Calculated properties

ZrSnO4(111) surface (P2/c) by r²SCAN → γ_surf 1.35 J m-2
Y2Te3 (Fddd) by HSE → theoretical energy band gap 1.29 eV
HfTi3C4 (Pm-3m) by r²SCAN → D_calc 7.12 g/cm3, E_hull (compound itself excluded from the hull) 54 meV/atom, cohesive energy E_c 7.31 eV atom⁻¹, N(E_F) 0.11 per eV per atom
Cs2NaSb (Fm-3m) by r²SCAN+rVV10 → ΔE_f -0.30 eV atom⁻¹
Fe4Al3 (I4/mmm) by r²SCAN → shear modulus 75 GPa, modulus of elasticity in tension 192 GPa
NbMnSi (P-62m) by r²SCAN+rVV10 → ΔE_f -0.62 eV atom⁻¹
Pb2TeO5 (C2/c) by DD-r²SCANH with spin-orbit coupling → theoretical energy band gap 3.79 eV
pseudocubic Si3P4 (P-43m) by LAK → D_calc 2.56 g/cm3, E_hull (compound itself excluded from the hull) 49 meV/atom
KBaP (P-62m) by HSE → theoretical smallest direct gap 1.32 eV
Ca2CoGa4Ge2 (I4/mmm) by r²SCAN → total magnetic moment per atom 0.00 μB per atom
Na4SnO4 (P-1) by r²SCAN → total magnetic moment per atom 0.00 μB per atom
NaFe4B4 (P42/n), (100) surface by r²SCAN → γ_surf 1.63 J m-2
Ni3PtSi4 (P21/m), (210) surface, no spin by r²SCAN → γ_surf 1.74 J m-2
CoSnF6 (R-3) by r²SCAN+U → atomic volume 13.4 Å³ per atom [experimental value: volume 13.65 Å³/atom (diffraction)]
CrGe (P213), (100) surface by r²SCAN → γ_surf 1.15 J m-2
BaSrFe4O8 (P-31m) by r²SCAN+U → total magnetic moment per atom 0.00 μB per atom
ScNi2Si2 (I4/mmm) by r²SCAN → D_calc 5.29 g/cm3, cohesive energy E_c 5.34 eV atom⁻¹, N(E_F) 0.676 per eV per atom
G-phase Hf6Co16Si7 by r²SCAN → total magnetic moment per atom 0.00 μB per atom
NaC2H3N4·2H2O (P-1) by derived from diffusion Monte Carlo on cohesion (with LDA's fixed nodes) and from the RPA on formation and cohesion (on r²SCAN's orbitals) → RPA underestimate of E_coh 0.20 eV atom⁻¹
CsK2Sb(100) surface (Fm-3m) by r²SCAN+rVV10 → γ_surf 0.41 J m-2
InAl3N4 (Cm) by AFQMC on cohesion (with the RPA's size correction) → AFQMC cohesive energy 5.27 eV atom⁻¹, correlation fraction of the cohesive energy (E_coh^corr/E_coh) 39.3 %
Ba3Nb4O12 (Im-3m) by r²SCAN → total magnetic moment per atom 0.00 μB per atom
Sc4TiN5 (I4/mmm) by r²SCAN → bulk modulus K 226 GPa
ZnIn2Te4 (I-4) by r²SCAN+rVV10 → total magnetic moment per atom 0.00 μB per atom
ScIr2O6 (P-31m) by r²SCAN → shear modulus 51 GPa, modulus of elasticity in tension 140 GPa
Pb2PtO4(100) surface (Pbam) by r²SCAN+rVV10 → γ_surf 0.57 J m-2
NbBO4 (I4_1/amd) by HSE → theoretical smallest direct gap 4.27 eV
Ta4Nb4Ru (I4/mmm) by r²SCAN → ΔE_f -0.17 eV atom⁻¹
Ba4OF6 (P4_2/nmc) by r²SCAN → shear modulus 21 GPa, modulus of elasticity in tension 55 GPa
CuCd2InSe4 (Cm) by r²SCAN → atomic volume 26.7 Å³ per atom
Ca3Pd7B2 (R-3m) by r²SCAN → D_calc 7.41 g/cm3, E_hull (compound itself excluded from the hull) 22 meV/atom, cohesive energy E_c 4.60 eV atom⁻¹, N(E_F) 0.19 per eV per atom
YB6 (Pm-3m) by r²SCAN → atomic volume 9.8 Å³ per atom